Computed values

Compound & Symmetry & System & Theory & Remark & Computed band gap [eV] & expt. \\
\hline
ClMgSbTe$_2$ & C2/m, monoclinic & - & evGW@r²SCAN & - & 2.32 & - \\
GeSc$_4$Se$_7$ & P$\bar{3}$m1, trigonal & +2.25% uniaxial strain along [11-20], other dimensions held & r²SCAN+rVV10 & - & 1.27 & - \\
ordered Sr$_{0.5}$Ba$_{0.5}$NbO$_3$ & P4/mmm, tetragonal & - & LAK & - & 0.00 & - \\
Ti$_5$In intermetallic & Cmmm, orthorhombic & +0.75% uniaxial strain along [010] & r2SCAN meta-GGA & - & 0.00 & - \\
zinc tin oxide ZnSn$_3$O$_4$ & P4mm, tetragonal & - & GW (G0W0 from r²SCAN) & - & 1.05 & - \\
C & R$\bar{3}$m, rhombohedral & - & LDA (VWN) & - & 0.00 & C (diamond, Fd-3m): band gap 5.3 eV (300 K) \\
In$_2$S$_2$Te & R3m, rhombohedral & -2.25% uniaxial strain along [0001] & HSE06+D3(BJ) & - & 0.00 & - \\
ordered AlI$_{0.5}$Br$_{0.5}$ & C2/m, monoclinic & on the lattice of Ga2IBr & HSE06+D3(BJ) & - & 1.11 & - \\
ilmenite-type O$_3$SnZn & R$\bar{3}$, rhombohedral & -3% uniaxial strain along [0001], other dimensions held & r²SCAN0 & - & 4.63 & unstrained O3SnZn (R-3): optical gap 3.7 eV (at an unstated temperature, by optical absorption) \\
In3Al2P3Sb2 & Imm2 & on the lattice of In3Al2As3Sb2 & WC & - & 0.17 & - \\
lead cadmium sulfide Pb$_3$Cd$_2$S$_5$ & R3m, rhombohedral & - & HSE06 hybrid DFT & - & 1.69 & - \\
vanadium chromium germanide V$_3$Cr$_3$Ge$_2$ & Pmm2, orthorhombic & +3% shear strain between [010] and [001] & SOGGA & - & 0.00 & - \\
calcium zinc oxide CaZn$_2$O$_3$ & Immm, orthorhombic & - & HSE06 hybrid DFT & - & 2.95 & - \\
vanadium molybdenum silicide V$_3$Mo$_3$Si$_2$ & R32, rhombohedral & +3.6% shear strain between [1-100] and [0001] & HSE06 hybrid DFT & - & 0.00 & - \\
zinc-blende GaSb & F-43m & -0.8% biaxial strain in the (001) plane & DFT-LDA & doubtful: the gap is so narrow that the bands may be crossed or inverted & 0.08 & unstrained GaSb (zincblende, F-43m): band gap 0.75 eV (300 K) \\
La3Fe2Ge2 & Immm & - & HSE06 hybrid DFT & - & 0.00 & - \\